First-principles data

[r2SCAN+SOC] ThCs₂Cl₄F₂ [C2/m]: r2SCAN-calculated gap including spin-orbit effects = 5.66 eV
[r2SCAN+SOC] La5O4(TeO3)2Br3 [C2/m]: r2SCAN-calculated gap including spin-orbit effects = 3.91 eV
[r2SCAN+SOC] Ba3Cu2Sc2O5S2 [I4/mmm]: r2SCAN-calculated gap including spin-orbit effects = 2.00 eV; vs measured: band gap 3.27 eV (powder, diffuse reflectance)
[r2SCAN+SOC] Ca2LaNbO6 [Pc]: r2SCAN-calculated gap including spin-orbit effects = 3.98 eV
[r2SCAN+SOC] Y5ScN6 [C2/m]: r2SCAN-calculated gap including spin-orbit effects = 0.52 eV
[r2SCAN+SOC] Re₂Sb₄O₁₃ [P-1]: r2SCAN-calculated gap including spin-orbit effects = 2.93 eV
[r2SCAN+SOC] CdZn2Cl6 [C2/c]: r2SCAN-calculated gap including spin-orbit effects = 4.30 eV
[r2SCAN+SOC] Cd2AuGaTe4 [I-42m]: r2SCAN-calculated gap including spin-orbit effects = 0.28 eV
[r2SCAN+SOC] Zn2Sn2SbAs3 [C2]: r2SCAN-calculated gap including spin-orbit effects = 0.08 eV
[r2SCAN+SOC] C20H26Cl4F2N8P4 [P-1]: r2SCAN-calculated gap including spin-orbit effects = 3.82 eV
[r2SCAN+SOC] Li₂SeI₆ [R-3]: r2SCAN-calculated gap including spin-orbit effects = 1.51 eV
[r2SCAN+SOC] zeolite SSZ-24 (silica) [P6/mcc]: r2SCAN-calculated gap including spin-orbit effects = 6.32 eV; vs measured: SiO2 (phase not stated): band gap 9.0 eV (indirect)
[r2SCAN+SOC] C17H18N2O [P21]: r2SCAN-calculated gap including spin-orbit effects = 4.05 eV
[r2SCAN+SOC] C₈H₅NO₂ [P-1]: r2SCAN-calculated gap including spin-orbit effects = 2.45 eV
[r2SCAN+SOC] TiMgAg₂S₄ [I-4]: r2SCAN-calculated gap including spin-orbit effects = 1.57 eV
[r2SCAN+SOC] ZnLu₂O₄ [C2/m]: r2SCAN-calculated gap including spin-orbit effects = 3.18 eV
[r2SCAN+SOC] NbCuF₆ [Fm-3m]: r2SCAN-calculated gap including spin-orbit effects = 0.65 eV
[r2SCAN+SOC] HgHF₃ [P2₁/c]: r2SCAN-calculated gap including spin-orbit effects = 1.99 eV
[r2SCAN+SOC] K₂TeF₆ [P4₂/mnm]: r2SCAN-calculated gap including spin-orbit effects = 4.39 eV
[r2SCAN+SOC] SnNiLaLi [F-43m]: r2SCAN-calculated gap including spin-orbit effects = 0.52 eV
[r2SCAN+SOC] LiRbF₃ [P2₁/c]: r2SCAN-calculated gap including spin-orbit effects = 1.67 eV
[r2SCAN+SOC] MgNaK₃Cl₆ [R-3c]: r2SCAN-calculated gap including spin-orbit effects = 5.99 eV
[r2SCAN+SOC] IrGaS [Pmn2₁]: r2SCAN-calculated gap including spin-orbit effects = 0.69 eV
[r2SCAN+SOC] lithium tungstate [R-3]: r2SCAN-calculated gap including spin-orbit effects = 5.60 eV; vs measured: optical gap 4.1 eV (direct-transition Tauc fit, Kubelka-Munk Tauc plot)